First-principles data

compound; symmetry; case; functional; result; measured
Al5As2P3; R3m; -; r²SCAN; "unit-cell parameter a 3.930 Å; c 48.13 Å; calculated density 2.923 g/cm^3; average nearest-neighbor distance 2.392 Å"; -
Mg2STe; I-42d; at 1 GPa; r²SCAN; "unit-cell parameter a 6.026 Å; c 11.91 Å; calculated density 3.198 g/cm^3; average nearest-neighbor distance 2.532 Å; distance from tellurium to the closest atom in its first coordination shell 2.761 Å; largest Te–ligand distance in the first coordination shell 2.761 Å"; -
V5Pd; Cmmm; -; r²SCAN; "unit-cell parameter a 4.376 Å; b 12.28 Å; c 3.000 Å; calculated density 7.442 g/cm^3; average nearest-neighbor distance 2.498 Å; distance from palladium to the closest atom in its first coordination shell 2.638 Å"; -
NaLuO2; P63/mmc; +2% uniaxial strain along [1-100]; r²SCAN; "unit-cell parameter a 3.353 Å; c 11.15 Å; calculated density 7.122 g/cm^3; average nearest-neighbor distance 2.303 Å; distance from oxygen to the closest atom in its first coordination shell 2.236 Å; largest O–ligand distance in the first coordination shell 2.567 Å"; -
Cd5S4Se; No. 160; -; HSE; "unit-cell parameter a 4.196 Å; c 51.46 Å; calculated density 4.883 g/cm^3; average nearest-neighbor distance 2.557 Å"; -
InAl3N3P; Pm; -2.25% biaxial strain in the (001) plane; r²SCAN; "unit-cell parameter a 5.456 Å; b 3.289 Å; c 5.935 Å; calculated density 4.190 g/cm^3; average nearest-neighbor distance 1.953 Å; distance from phosphorus to the closest atom in its first coordination shell 2.239 Å"; -
CdMgSSe; No. 25; at p = 0.5 GPa; r²SCAN; "unit-cell parameter a 4.162 Å; b 4.182 Å; c 5.848 Å; calculated density 4.043 g/cm^3; average nearest-neighbor distance 2.505 Å; distance from magnesium to the closest atom in its first coordination shell 2.456 Å"; -
Ga4NP2As; No. 160; -; r²SCAN; "unit-cell parameter a 3.745 Å; c 36.69 Å; calculated density 4.806 g/cm^3; average nearest-neighbor distance 2.219 Å"; -
La6P2Se3S; No. 5; -; r²SCAN; "unit-cell parameter a 7.405 Å; b 12.89 Å; c 7.409 Å; calculated density 5.801 g/cm^3; average nearest-neighbor distance 2.978 Å; lattice parameter β (conventional cell) 109.5 degrees"; -
CsCl-type HgLi; -; -; GGA-PBEsol; "unit-cell parameter a 3.263 Å; calculated density 9.921 g/cm^3; average nearest-neighbor distance 2.826 Å"; a = 3.294 Å (CsCl type (B2), at 50.9 at.% Li)
Mg2SiO4; Cmc21; +1.2% biaxial strain in the (001) plane; r²SCAN; "unit-cell parameter a 2.798 Å; b 9.489 Å; c 9.306 Å; calculated density 3.783 g/cm^3; average nearest-neighbor distance 1.851 Å; distance from magnesium to the closest atom in its first coordination shell 2.005 Å"; unstrained Mg2SiO4 (olivine, Pnma): density = 3.2136 g/cm³ (298 K, X-ray diffraction)
Ga2IrBa; No. 166; -; r²SCAN; "unit-cell parameter a 4.301 Å; c 17.76 Å; calculated density 8.211 g/cm^3; average nearest-neighbor distance 2.772 Å"; -
WBa2O5; No. 62; +2% strain applied along the [001] axis; r²SCAN; "unit-cell parameter a 7.378 Å; b 5.706 Å; c 11.77 Å; calculated density 7.221 g/cm^3; average nearest-neighbor distance 2.098 Å; distance from oxygen to the closest atom in its first coordination shell 1.836 Å"; WBa2O5 (Pnma): a = 7.383, b = 5.714, c = 11.47 Å (single crystal, single-crystal X-ray diffraction, on the paper's own axes)
NBrCl; P-1; +1.6% biaxial strain in the (100) plane; HSE06+D3; "unit-cell parameter a 4.103 Å; b 6.762 Å; c 7.283 Å; calculated density 2.359 g/cm^3; average nearest-neighbor distance 1.949 Å; distance from chlorine to the closest atom in its first coordination shell 2.371 Å"; -
SnBi2SrO6; No. 146; at p = 4 GPa; r²SCAN; "unit-cell parameter a 5.956 Å; c 14.56 Å; calculated density 8.024 g/cm^3; average nearest-neighbor distance 2.156 Å; mean distance between the tin site and the 6 closest atoms 2.085 Å"; -
CuScS2; No. 160; -; r²SCAN; "unit-cell parameter a 3.695 Å; c 18.80 Å; calculated density 3.868 g/cm^3; average nearest-neighbor distance 2.338 Å"; -